First-principles data

crystal, space group, system, measured, method, result
ordered In₀.₇₅Al₀.₂₅As, R3m, +0.8% uniaxial strain along [11-20], -, r2SCAN, unit-cell parameter c 41.56 angstrom; ρ_calc 5.137 g/cc; average nearest-neighbor distance 2.569 angstrom; minimum distance from In to its nearest neighbors 2.619 angstrom; d_max from In to its first coordination shell 2.656 angstrom; average transverse strain -0.213 %
CoPtF₆, R3̄, +1.6% biaxial strain in the (10-10) plane, "unstrained CoPtF6 (LiSbF6 type, R-3): a = 5, c = 13.82 Å (powder), density = 6.09 g/cm³ (powder)", HSE06, unit-cell parameter c 13.85 angstrom; ρ_calc 5.758 g/cc; average nearest-neighbor distance 1.948 angstrom; minimum distance from Co to its nearest neighbors 2.037 angstrom; d_max from Co to its first coordination shell 2.050 angstrom; out-of-plane strain normal to (101̄0) -1.262 %
Al4PAs2Sb, I-42m, +1% uniaxial strain along [100], -, r2SCAN, unit-cell parameter c 11.42 angstrom; ρ_calc 3.579 g/cc; average nearest-neighbor distance 2.440 angstrom; minimum distance from P to its nearest neighbors 2.386 angstrom; d_max from P to its first coordination shell 2.386 angstrom; average transverse strain -0.318 %
PbSn₄SeTe₄, I4mm, +1% biaxial strain in the (100) plane, -, r2SCAN, unit-cell parameter c 32.38 angstrom; ρ_calc 6.430 g/cc; average nearest-neighbor distance 2.976 angstrom; minimum distance from Te to its nearest neighbors 2.990 angstrom; d_max from Te to its first coordination shell 3.647 angstrom; out-of-plane strain normal to (100) -0.594 %
GeSi₁₀C, P3m1, +0.75% biaxial strain in the (11-20) plane, -, r2SCAN, unit-cell parameter c 18.59 angstrom; ρ_calc 2.672 g/cc; average nearest-neighbor distance 2.251 angstrom; minimum distance from C to its nearest neighbors 1.917 angstrom; d_max from C to its first coordination shell 1.917 angstrom; out-of-plane strain normal to (112̄0) -0.479 %
scheelite-type lutetium orthovanadate, -, -1% biaxial strain in the (110) plane, "LuVO4 (zircon-type, I41/amd): density = 6.266 g/cm³ (single crystal, 296 K, X-ray density, single-crystal X-ray diffraction)", r2SCAN, unit-cell parameter c 10.88 angstrom; ρ_calc 7.168 g/cc; average nearest-neighbor distance 1.816 angstrom; minimum distance from V to its nearest neighbors 1.717 angstrom; d_max from V to its first coordination shell 1.728 angstrom; out-of-plane strain normal to (110) 0.969 %
La₄Ti₃O₁₂, R3̄, -1.2% biaxial strain in the (11-20) plane, "unstrained La4Ti3O12 (12R, R-3): a = 5.551, c = 26.178 Å", r2SCAN, unit-cell parameter c 25.90 angstrom; ρ_calc 6.421 g/cc; average nearest-neighbor distance 2.013 angstrom; minimum distance from Ti to its nearest neighbors 1.853 angstrom; d_max from Ti to its first coordination shell 2.106 angstrom; out-of-plane strain normal to (112̄0) 0.861 %
LaCu₂BiO₂Se₂, P4mm, +1.5% biaxial strain in the (100) plane, -, HSE06, unit-cell parameter c 9.050 angstrom; ρ_calc 7.608 g/cc; average nearest-neighbor distance 2.417 angstrom; minimum distance from O to its nearest neighbors 2.293 angstrom; d_max from O to its first coordination shell 2.413 angstrom; out-of-plane strain normal to (100) -0.952 %
Sr₂CuZn, R3m, +2.4% uniaxial strain along [11-20], -, r2SCAN, unit-cell parameter c 23.84 angstrom; ρ_calc 3.825 g/cc; average nearest-neighbor distance 2.854 angstrom; minimum distance from Zn to its nearest neighbors 2.500 angstrom; d_max from Zn to its first coordination shell 2.544 angstrom; average transverse strain -0.869 %
rhombohedral aluminium carbide, -, +3% uniaxial strain along [11-20], "unstrained Al4C3 (D71, R-3m): density = 2.95 g/cm³; unstrained Al4C3 (D7_1 type, R-3m): a = 3.33, c = 24.98 Å", r2SCAN, unit-cell parameter c 24.85 angstrom; ρ_calc 2.938 g/cc; average nearest-neighbor distance 1.959 angstrom; minimum distance from Al to its nearest neighbors 1.913 angstrom; d_max from Al to its first coordination shell 2.210 angstrom; average transverse strain -0.621 %
ordered Sc₀.₅Ga₀.₅N, R3̄m, +2.4% uniaxial strain along [11-20], -, r2SCAN, unit-cell parameter c 14.84 angstrom; ρ_calc 5.610 g/cc; average nearest-neighbor distance 2.118 angstrom; minimum distance from Ga to its nearest neighbors 2.092 angstrom; d_max from Ga to its first coordination shell 2.204 angstrom; average transverse strain -0.594 %
stannite-type copper zinc tin sulfide, -, -1.5% uniaxial strain along [100], "unstrained Cu2ZnSnS4 (I-42m): a = 5.434, c = 10.856 Å (single crystal, single-crystal diffraction); unstrained Cu2ZnSnS4 (kesterite, I-42m): density = 4.54 g/cm³ (powder, measured density, not X-ray, direct density measurement)", r2SCAN, unit-cell parameter c 10.91 angstrom; ρ_calc 4.619 g/cc; average nearest-neighbor distance 2.318 angstrom; minimum distance from Zn to its nearest neighbors 2.345 angstrom; d_max from Zn to its first coordination shell 2.345 angstrom; average transverse strain 0.589 %